First-principles data

Calculations on SnZrCl6 (No. 148) with r2SCAN+D3(BJ) yield a static dielectric constant of 48.6.
Calculations on Mg2CdZn3O6 (P3m1) (+0.8% biaxial strain in the (10-10) plane) with DFT-PBEsol (remark: doubtful) yield a static dielectric constant of 21.0.
Calculations on RbBrF2 (No. 194) with DFT (LDA) yield a static dielectric constant of 4.9.
Experimentally, unstrained MgSiN2 (Pna21) has a static permittivity of 9.5 (powder). Calculations on orthorhombic MgSiN2 (No. 33) (+2.4% uniaxial strain along [100], other dimensions held) with DFT-PBEsol yield a static dielectric constant of 9.1.
With DFT-PBEsol, we obtain for Mg2CdZnO4 (No. 99) a static dielectric constant of 24.2.
Calculations on BaAl2Se2Te2 (No. 66) (+1% uniaxial strain along [100]) with DFT-PBEsol yield a static dielectric constant of 10.3.
With DFT-r2SCAN, we obtain for MgZn2AsClI2 (No. 6) a static dielectric constant of 8.2.
With DFT-r2SCAN, we obtain for CsRb2MgI5 (No. 71) a static dielectric constant of 7.8.
With DFT-PBEsol, we obtain for CsKO2 (C2/c) a static dielectric constant of 8.6.
Calculations on Li2SnF6 (No. 162) with DFT-r2SCAN yield a static dielectric constant of 6.6.
In experiments on unstrained Ba2LaTaO6 (phase not stated), the static permittivity is 37.1 (ceramic, microwave frequency). Calculations on Ba2LaTaO6 (No. 12) (-3% biaxial strain in the (001) plane, other dimensions held) with r2SCAN+D3(BJ) yield a static dielectric constant of 26.8.
With DFT-r2SCAN, we obtain for YCd2AsO6 (No. 146) a static dielectric constant of 19.7.
Calculations on KNa2InCl6 (R-3) with DFT-r2SCAN yield a static dielectric constant of 5.7.
Calculations on BaSrTe2 (No. 123) (at 2 GPa) with DFT-PBEsol yield a static dielectric constant of 12.1.
With DFT-PBEsol, we obtain for Lu2CrO6 (I-42m) (+4.5% shear strain between [110] and [001]) a static dielectric constant of 13.1.
Calculations on K2HSI (No. 11) with DFT-r2SCAN yield a static dielectric constant of 5.8.
With DFT-r2SCAN, we obtain for Ba2Y2O5 (C2/m) (-4.5% uniaxial strain along [100], other dimensions held) a static dielectric constant of 14.8.
Calculations on Sr2RuH6 (No. 225) (+3% biaxial strain in the (001) plane, other dimensions held) with r2SCAN+D3(BJ)-ATM yield a static dielectric constant of 10.6.
With DFT-r2SCAN, we obtain for Cd2Si2P3Sb (C2) (remark: doubtful) a static dielectric constant of 13.5.
With DFT-r2SCAN, we obtain for Mg3NbSbO8 (No. 160) a static dielectric constant of 8.9.
With DFT-PBEsol, we obtain for CsYSe2 (No. 164) a static dielectric constant of 13.3.
Calculations on Cs2SeI4 (I4/mmm) with r2SCAN+D4 yield a static dielectric constant of 6.8.
Calculations on Ga2Al2PAs3 (Fmm2) (+1.5% biaxial strain in the (001) plane) with DFT-r2SCAN yield a static dielectric constant of 11.7.
With DFT-PBEsol, we obtain for LuTaN2O (No. 26) a static dielectric constant of 37.4.
Calculations on GaAl2BN4 (No. 156) with DFT-PBEsol yield a static dielectric constant of 11.6.
With DFT-PBEsol, we obtain for BeCdO2 (No. 122) (at 3 GPa) a static dielectric constant of 11.5.
Calculations on AgLiSn2Br6 (No. 146) (on the lattice of NaLiSn2Br6) with DFT-PBEsol yield a static dielectric constant of 21.5.
Calculations on NaB2NbO6 (No. 148) with r2SCAN+D3(BJ)-ATM yield a static dielectric constant of 12.6.
With DFT-r2SCAN, we obtain for CdInAlSe3Te (No. 1) a static dielectric constant of 9.7.
Calculations on 2H-YCuO2 (No. 194) (+1.6% uniaxial strain along [0001]) with DFT-r2SCAN yield a static dielectric constant of 10.4.
With DFT-r2SCAN, we obtain for LiVF6 (No. 12) (+2.4% uniaxial strain along [001], other dimensions held) a static dielectric constant of 7.5.
Calculations on BaSiP2O8 (No. 12) (at 6 GPa) with DFT-r2SCAN yield a static dielectric constant of 7.3.